Computed values

Compound; Space group; Case; Functional; Result; measured
Ba3Ti2SnO9; Cmmm; -2.4% uniaxial strain along [100]; rigid-ion Morse (force field); volume 13.1 Å³ per atom; -
trigonal BiSb5Te6; P3m1, trigonal; -; PET-OMAD-S+D3(BJ) (machine-learned potential); volume 29.7 Å³ per atom; -
hexagonal TaNb4C5; P-6m2, hexagonal; -; PET-OMat-S (machine-learned potential); lowest optical phonon at the zone centre (negative if imaginary) 51.86 cm⁻¹; -
MgZn5Se6; Cm; -; MACE-MPA-0 (machine-learned potential); bulk modulus 55 GPa; -
As2O5; Fdd2; on the lattice of P2O5; PBE+D3; computed band gap 1.66 eV; -
trigonal Sn2HgSeTe2; P-3m1, trigonal; ε_biax = -1.5% in the (0001) plane; DFT (PBE); "density of states within about 0.2 eV of the Fermi level 0.439 states/eV per atom; mean in-plane stress, positive in tension -0.699 GPa"; -
In5AlP6; P-4m2; at 6 GPa; DFT (PBEsol); hole mass (harmonic mean over directions) 0.205 m_e; -
GaB2P3; P3m1; -; r2SCAN meta-GGA; "density 3.576 g/cm³; mean distance to the nearest neighbour 2.050 Å; lattice constant a 3.389 Å; lattice constant c 17.21 Å"; -
cubic strontium hafnium selenide (SrHfSe3); Pm-3m, cubic; -; DFT (PBEsol); "density 6.095 g/cm³; mean distance to the nearest neighbour 2.791 Å; lattice constant a 5.156 Å; mean distance from the Se site to its 2 nearest neighbours 2.578 Å"; -
orthorhombic lead scandium tantalate (Pb2ScTaO6); Amm2, orthorhombic; -; r2SCAN meta-GGA; hole mass (harmonic mean over directions) 0.645 m_e; -
orthorhombic PtCu3; Pmmm, orthorhombic; -; DFT (PBE); energy of formation -0.10 eV per atom; PtCu3 (Pm-3m): formation enthalpy = -43.19 kJ/mol (powder, direct synthesis calorimetry)
monoclinic TiV3O8; Cm, monoclinic; ε_biax = -3.6% in the (001) plane; PET-OMat-S (machine-learned potential); "energy relative to the unstrained cell 25.36 meV/atom; mean in-plane stress, positive in tension -9.312 GPa"; -